DFT results

We ran LDA+SOC on Zr2TiTe6 [R-3] and found that its density of states within about 0.2 eV of the Fermi level is 0.457 states/eV per atom.
We ran TM on TiSi2C3 [#156] and found that its hole mass (harmonic mean over directions) is 0.767 m_e.
When Ba3La3YO9 [#146] is calculated with DFT (PBEsol), the bulk modulus is 99 GPa.
When Rb2K2Sr3CaSb4 [#42] is calculated with DFT (PBEsol), the electron effective mass is 0.22 electron masses.
As measured, SO2 (Aea2) has a volume of 18.45 Å³/atom (143 K, diffraction). We ran HSE06+D3 on sulfur(IV) oxide [#4] (remark: doubtful: two programs disagree under rVV10) and found that its volume is 19.6 Å³ per atom.
We ran r2SCAN+SOC on Ga2AlSb3 [#22] and found that its density of states within about 0.4 eV of the Fermi level is 0.368 states/eV per atom.
We ran DFT (LDA) on Co2Sn3Ge [#224] and found that its volume is 17.7 Å³ per atom.
When CsLuSTe [#160] is calculated with PET-OMat-S (machine-learned potential) (remark: without LO-TO splitting), the highest zone-center phonon is 214 cm⁻¹.
When Sc4SbGaN2 [#187] is calculated with DFT (PBEsol), the phonon-limited resistivity at 300 K is 30.3 μΩ cm.
We ran r2SCAN-L on Pt2Pd2Zn [#71] and found that its calculated band gap is 0.00 eV.
When MgHfN2 [R-3m] is calculated with DFT (PBEsol) (remark: without LO-TO splitting), the highest zone-center phonon is 649 cm⁻¹.
We ran PET-MAD-S 1.6 (machine-learned potential) on AlWN3 [#11] and found that its formation energy is -0.72 eV per atom.
When BS (R-3m) is measured, a = 3.059, c = 20.371 Å (rhombohedral r-BS, hexagonal setting, powder X-ray diffraction). When r-boron monosulfide is calculated with r2SCAN+rVV10, the density is 2.602 g/cm³, the mean distance to the nearest neighbour is 1.823 Å, the lattice constant a is 3.049 Å, the lattice constant c is 20.39 Å and the mean distance from the B site to its 4 nearest neighbours is 1.885 Å.
When Mg3Nb2O8 [#12] is calculated with DFT (PBEsol), the elastic Debye temperature is 521.6 K.
We ran DFT (PBEsol) on WC-type zirconium monotelluride (-1.5% [11-20] uniaxial strain) and found that its lowest optical phonon at the zone centre (negative if imaginary) is 207.8 cm⁻¹.
We ran r2SCAN+rVV10+SOC on Mg4Cl3FAt4 [#121] and found that its volume is 27.5 Å³ per atom.